rock-salt chromium(III) nitride was studied in r2SCAN, where its cell volume per atom equals 8.9 Å^3/atom. When it is measured, the volume is 8.92 Å³/atom (diffraction).

ordered NaSnBr₁.₅Cl₁.₅ (R3, No. 146) was studied in r2SCAN, where its clamped-ion permittivity ε_∞ computed with the r2SCAN functional equals 3.63.

Within r2SCAN, RbNaMgBr₂Cl₂ (P2₁/c, No. 14) is found to have a clamped-ion permittivity ε_∞ computed with the r2SCAN functional of 2.72.

In₂SnSe₄ (P3̄m1, No. 164) was studied in r2SCAN, where its modulus of rigidity (G) equals 11 GPa and its elastic modulus equals 29 GPa.

CaAlON (P3m1) was studied in r2SCAN, where its D_calc equals 3.28 g/cm³, its signed distance to the hull of all other phases (positive above) equals 169 meV per atom and its cohesive energy per atom equals 5.58 eV per atom.

NbTeS₄ (P2₁/c, No. 14) was studied in vdW-DF3-opt2, where its enthalpy of formation equals -0.53 eV per atom.

Within r2SCAN, a BaMgPt₂O₆(0001) slab (P6₃/mcm, No. 193) is found to have a surface energy per unit area of 0.79 J m-2.

Zr2Te (P4/nmm) was studied in a learned potential, on a structure that the potential relaxed and DFT didn't, where its equilibrium volume V_0 from ML force field relaxation only (no DFT relaxation) equals 24.23 Å^3/atom, its E_f (MLIP energy and geometry, not DFT-relaxed) equals -0.673 eV per atom and its MLIP energy above competing phases (MLIP-relaxed structure, no DFT relaxation) equals 85 meV per atom.

Within HSE06, LiGaSi₂As₄ (I4̄2m, No. 121) is found to have a magnetic moment per atom of 0.00 μB/atom.

Mo₁₁Si₅ (I422, No. 97) was studied in r2SCAN, where its enthalpy of formation equals -0.21 eV per atom.

CsBiSb (C2/m, No. 12) was studied in HSE06, where its computed bandgap energy equals 0.59 eV.

aluminium trifluoride (AlF₃) (P6₃22, No. 182) was studied in r2SCAN, where its magnetic moment per atom equals 0.00 μB/atom.

MgMo2O7 (P21) was studied in DD-r²SCANH with spin-orbit coupling, where its computed bandgap energy equals 7.29 eV.

Within r2SCAN, a MgSiBP₃(010) slab (Cc, No. 9) is found to have a surface energy per unit area of 0.80 J m-2.

Within r2SCAN, PdAu₃Sb₄ (P3̄m1, No. 164) is found to have a magnetic moment per atom of 0.00 μB/atom.

BeZn₈As₆ (Cmm2, No. 35) (temperature: 300) was studied in HSE06, where its average lattice thermal conductivity without isotope scattering at 300 K from the Boltzmann transport equation using HSE06 equals 1.61 W m-1 K-1, its relative contribution of four-phonon processes to the scattering of heat-carrying modes at 300 K, from the Boltzmann transport equation with HSE06 equals 7.6 % and its phonon mean free path at 50% cumulative lattice thermal conductivity at 300 K (BTE, HSE06) equals 33.7 nm.